Calculated properties

Measurements on SnS2 (P-3m1) find a smallest direct gap of 2.88 eV (optical measurement). When 2H-SnS$_{2}$ (P$\bar{3}$m1, No. 164) is calculated with rVV10, the computed min. direct gap is 1.155 eV.

In experiments on bulk MgSiO3 (enstatite, Pbca), the band gap is 8.8 eV (300 K, normal-incidence specular reflectance). When the (001) surface of high-temperature clinoenstatite (MgSiO3) (C2/c) (5.0 Å film) is calculated with revPBE, the computed min. direct gap is 3.195 eV.

In the lab, bulk Ag2S (P21/c) shows a band gap of 1.1 eV (approximate value). When the (010) surface of Ag2S (Cmcm) (3.5 Å film) is calculated with PBE, the computed min. direct gap is 2.459 eV.

When the (010) face of lithium silver bromide (LiAg$_{2}$Br$_{3}$) (Cmmm, No. 65) (8.4 Å thick layer) is calculated with HSE06, the computed min. direct gap is 4.203 eV.

We ran HSE03 on the (110) surface of LiH (Fm-3m) (12.6 Å film) and found that its computed min. direct gap is 3.717 eV.

We ran LAK on a 2D form of ordered MoSe$_{1.75}$S$_{0.25}$ (R3m, No. 160) (1 monolayer) and found that its computed min. direct gap is 1.638 eV.

In experiments on bulk LiNbO3 (R3c), the smallest direct gap is 4.0 eV (single crystal, 298 K, direct transition). We ran HSE06@PBE on a (11$\bar{2}$0)-oriented trigonal LiNbO$_{3}$ surface (5.2 Å thick layer) and found that its computed min. direct gap is 5.467 eV.

We ran HSEsol on a (11$\bar{2}$0)-oriented ordered Hg$_{0.5}$Zn$_{0.5}$Te surface (R3m, No. 160) (8.9 Å thick layer) and found that its computed min. direct gap is 1.782 eV.

In experiments on bulk Al2O3 (R-3c), the band gap is 8.8 eV. We ran PBE+D3 on a (001)-oriented theta-Al$_{2}$O$_{3}$ surface (10.9 Å thick layer) and found that its computed min. direct gap is 2.697 eV.

We ran HSE06@PBE on a (10$\bar{1}$0) thin film of gallium arsenide (GaAs) (t ≈ 10 Å, outermost As atoms replaced with P) and found that its computed min. direct gap is 1.815 eV.

When the (0001) surface of Li3Bi (P63/mmc) (12.7 Å film) is calculated with PBE, the computed min. direct gap is 1.000 eV.

We ran PBE on HfTiO4 (I-4m2) and found that its computed min. direct gap is 2.598 eV.

Experimentally, bulk HfO2 (phase not stated) has a smallest direct gap of 5.9 eV. When the (101) surface of HfO2 (P42/nmc) (11.7 Å film) is calculated with HSE06@PBE, the computed min. direct gap is 6.187 eV.

We ran HSEsol on a 2D form of zirconium tin sulfide (ZrSnS$_{4}$) (P2/m, No. 10) (1 monolayer) and found that its computed min. direct gap is 1.727 eV.

We ran HSE06@PBE on a 2D form of NbOI$_{2}$ (C2, No. 5) (2-layer-thick film) and found that its computed min. direct gap is 1.748 eV.

When a (11$\bar{2}$0)-oriented ordered Ga$_{0.5}$Al$_{0.5}$As$_{0.5}$Sb$_{0.5}$ surface (P3m1, No. 156) (8.4 Å thick layer) is calculated with HSE06, the computed min. direct gap is 1.911 eV.

We ran HSE06@PBE on a (001)-oriented ordered Sn$_{0.5}$Ge$_{0.5}$O$_{2}$ surface (P2$_{1}$/c, No. 14) (9.9 Å thick layer) and found that its computed min. direct gap is 2.059 eV.

When Bi2Se2Te (alloy, R-3m) is measured, the band gap is 0.25 eV (ARPES at 10-80 K). When skippenite (Bi$_{2}$Se$_{2}$Te) (R$\bar{3}$m, No. 166) is calculated with LDA (VWN), the computed min. direct gap is 0.425 eV.

We ran HSE06@PBE on the (100) surface of Ga3P2As (I-4m2) (7.8 Å film) and found that its computed min. direct gap is 2.318 eV.

Measurements on bulk GeS (Pnma) find a smallest direct gap of 1.7 eV (single crystal, 20 K, photoreflectance). When a (11$\bar{2}$0)-oriented GeS surface (R3m, No. 160) (11.3 Å thick layer) is calculated with HSEsol (remark: doubtful: the cells may differ in a second way, such as a distortion that only some of them made, so their differences needn't come from the stated change), the computed min. direct gap is 1.194 eV.

Experimentally, BN (hexagonal layered, P63/mmc) has a smallest direct gap of 6.36 eV (film, 300 K, photocurrent excitation spectroscopy). When BN (P-6m2) is calculated with PBEsol, the computed min. direct gap is 4.354 eV.

When a 2D form of Zn$_{2}$PBr (R3m, No. 160) (2-layer-thick film) is calculated with HSE06, the computed min. direct gap is 0.949 eV.

We ran WC on calcium cadmium fluoride (CaCdF$_{4}$) (P4/mmm, No. 123) and found that its computed min. direct gap is 4.136 eV.

When the (10$\bar{1}$1) face of beryllium fluoride (BeF$_{2}$) (P6$_{2}$22, No. 180) (6.6 Å thick layer) is calculated with PBE+D3(BJ), the computed min. direct gap is 6.907 eV.

When a sheet of 3R-MoS2 (R3m) (2 layers) is calculated with HSE06 (remark: doubtful: the step to a band edge, which was taken from another method's bands, may not hold here), the computed min. direct gap is 2.326 eV.

When a (11$\bar{2}$0)-oriented CuGaSTe surface (R3m, No. 160) (4.0 Å thick layer) is calculated with HSE06, the computed min. direct gap is 2.659 eV.

We ran LDA on a (111) thin film of calcium fluoride (CaF$_{2}$) (t ≈ 9 Å, outermost F atoms replaced with Cl) and found that its computed min. direct gap is 5.541 eV.

When bulk BiNbO4 (P-1) is measured, the band gap is 3.36 eV (powder, diffuse reflectance). When the (010) surface of BiNbO4 (P2/c) (5.7 Å film) is calculated with HSE06@PBE, the computed min. direct gap is 4.298 eV.

We ran PBEsol on ordered Cd$_{0.5}$Mg$_{0.5}$S$_{0.5}$Se$_{0.5}$ (R3m, No. 160) and found that its computed min. direct gap is 1.288 eV.

In experiments on bulk MgO (cubic, Fm-3m), the band gap is 7.5 eV. When the (110) surface of MgO (Fm-3m) (7.5 Å film) is calculated with PBE0@PBE, the computed min. direct gap is 4.183 eV.

When a 2D form of portlandite (CaH$_{2}$O$_{2}$) (1 monolayer) is calculated with HSE06@PBE, the computed min. direct gap is 5.337 eV.

Experimentally, Ge2SSe (alloy, Pnma) has a smallest direct gap of 1.38 eV (polarised absorption and photoreflectance). When Ge2SSe (Pmc21) is calculated with HSE06@PBE, the computed min. direct gap is 1.682 eV.